Q: What does r2SCAN+rVV10 give for half-Heusler LiZnN?
A: The bulk modulus K is 132 GPa.

Q: What does PBE give for silica sodalite (SiO2) (space group Im-3m)?
A: The cell volume per atom is 20.3 A^3/atom.
Experiment gives SiO2 (P3221) a volume of 12.55 Å³/atom (diffraction).

Q: What does PBEsol+DMFT at 600 K give for ScCrF5 (space group C2/c, no. 15) (double counting: following, kelvin: 600)?
A: The relative DMFT spectral weight of the magnetic ions at the poorer gap edge (taken as 0 for no gap or a gap set by a wide band) is 2 %.

Q: What does r2SCANh give for LiInS2 (space group Cm)?
A: The calculated band gap is 2.61 eV.
As measured, LiInS2 (Pna21) has a band gap of 3.57 eV (298 K).

Q: What does PBEsol, fully quasi-harmonic give for Sc2NiPt (space group Fm-3m, no. 225)?
A: The mean linear thermal expansion coefficient at 300 K (full QHA, PBEsol) is 14.0 ppm/°C.

Task: estimate the r2SCAN+U result for SrCrO3 (space group P4/mmm).
Answer: net magnetic moment μ 0.00 μ_B/atom

Task: estimate the HSE06 result for ordered Na0.5Li0.5ZnN (space group P-4m2, no. 115).
Answer: calculated band gap 1.11 eV

Q: What does PBEsol+DMFT at 600 K with J = 0.6 eV, paramagnetic give for SrCoN (space group Cmcm, no. 63) (j: 0.6, double counting: following, kelvin: 600)?
A: The DMFT-calculated electronic gap of the paramagnet is 0.0 eV, the DFT+DMFT mass enhancement factor is 2.8, the coefficient of the T-linear electronic heat capacity per formula unit in DMFT is 23.4 mJ/(mol K²), the largest screened local moment along one axis from paramagnetic DMFT is 0.9 Bohr magnetons and the maximum root-mean-square z component of the instantaneous local moment in DMFT is 1.59 Bohr magnetons.

Q: What does HSE06 give for quadruple perovskite LaMn3Cr4O12?
A: The E_form is -2.38 eV per atom.

Task: estimate the HSEsol result for TlGe3SbTe5 (space group R3m, no. 160).
Answer: calculated band gap 0.56 eV

Task: estimate the r2SCAN result for CaCu2P2 (space group I4/mmm).
Answer: net magnetic moment μ 0.00 μ_B/atom

Q: What does r2SCAN give for Na3GaP2 (space group I-42d)?
A: The density is 2.63 g cm⁻³, the energy relative to the most stable decomposition products is 77 meV atom⁻¹ and the E_coh is 2.60 eV per atom.

Task: estimate the r2SCAN result for MnCoGa2 (space group P42/mnm, no. 136).
Answer: cell volume per atom 15.1 A^3/atom
Experiment gives MnCoGa2 (Fm-3m) a volume of 12.47 Å³/atom (diffraction).

Q: What does an optimally tuned hybrid (PBE-based) give for cubic double perovskite Ba2ZnWO6?
A: The tuned short-range exact-exchange admixture is 21.4 % and the position variance ⟨r²⟩ − ⟨r⟩² of the tuning Wannier function is 1.47 Å².

Q: What does r2SCAN give for Fe3O3(BO3) (space group P63/m)?
A: The E_form is -1.89 eV per atom.

Task: estimate the r2SCAN+rVV10 result for U(OH)3Cl (space group R3m, no. 160).
Answer: largest site-resolved magnetic moment 1.71 Bohr magnetons, magnetization 0.25 T and E(lowest non-FM order) − E(FM) 4 meV per magnetic atom